DFT-LDA gives wurtzite indium monoantimonide in P6_3mc (+1.5% uniaxial strain along [0001], other dimensions held) a strain-induced change in total energy of 2.143 meV per atom and a uniaxial normal stress (compression negative) of 1.339 GPa.
rVV10 predicts that Au1 P1 Se4 in P-1 has an electron band mass of 0.52 mₑ.
r²SCAN predicts that O6 Ti5 Zr1 in P-62m has a formation energy per atom of -2.80 eV per atom.
PET-OMat-S (machine-learned potential) gives Ga2Al3N5 in Imm2 (at 20 GPa) an average lattice thermal conductivity at 300 K of 136.1 W m⁻¹ K⁻¹ and a Tr(κL)/3 at 300 K with zero isotopic mass variance of 146.8 W m⁻¹ K⁻¹.
DFT-LDA predicts that delafossite silver indium oxide in R-3m (+2.4% uniaxial strain along [1-100], other dimensions held) (remark: without LO-TO splitting) has a highest optical phonon frequency at Γ of 611 1/cm. Measurements on unstrained AgInO2 (3-layer polytype, R-3m) find a highest zone-centre phonon of 614 cm⁻¹ (powder, Raman).
BEEF-vdW gives In1 Li2 Pt1 in F-43m a mean atomic volume of 16.5 Å3/atom.
rVV10 gives HfSeTe in P3m1 an electronic density of states near the Fermi level (within about 0.4 eV) of 0.232 states/eV per atom and a highest phonon frequency at q = 0 for the cell used in the calculation of 192.3 1/cm.
HISS+SOC gives TiTaW2 in F-43m a mean atomic volume of 16.3 Å3/atom.
GGA-PBEsol predicts that Ti1 Zn1 Zr1 in P4/nmm (remark: without LO-TO splitting) has a highest optical phonon frequency at Γ of 280 1/cm.
GGA-PBEsol gives Al1 Ru7 in Fmm2 an electron-phonon coupling strength λ of 0.502 and a mean free path le of conduction electrons at 300 K of 3.357 nm.
optB86b-vdW predicts that PtTe2 in P-3m1 (-0.5% uniaxial strain along [11-20]) has an electronic density of states near the Fermi level (within about 0.2 eV) of 0.431 states/eV per atom, an average band velocity magnitude at EF of 5.660 10⁵ m/s, a strain-induced change in total energy of 0.240 meV per atom and a uniaxial normal stress (compression negative) of -0.520 GPa.
TASK predicts that cubic perovskite yttrium monoaluminate in Pm-3m has an electron band mass of 0.50 mₑ.
DFT-LDA predicts that CuAlTe2 (copper aluminium ditelluride) in Pm (remark: doubtful) has an electron band mass of 0.31 mₑ.
TPSS predicts that SnGe3 in P-4m2 (+3.38% shear strain between [110] and [001]) has an electronic density of states near the Fermi level (within about 0.2 eV) of 0.058 states/eV per atom.
PBEsol+DMFT predicts that As1 Cu1 Mn1 in P4/nmm (-3% biaxial strain in the (001) plane, other dimensions held) (remark: not the ground state) has a largest persistent d-electron local moment in the paramagnet of 2.386 μB and a maximum short-time (τ = 0) d-shell moment of 2.846 μB.
HSE gives Cd5 Se5 Sn1 Te1 in P3m1 (remark: doubtful: it includes the strain energy of another functional's geometry) a formation energy per atom of -0.53 eV per atom.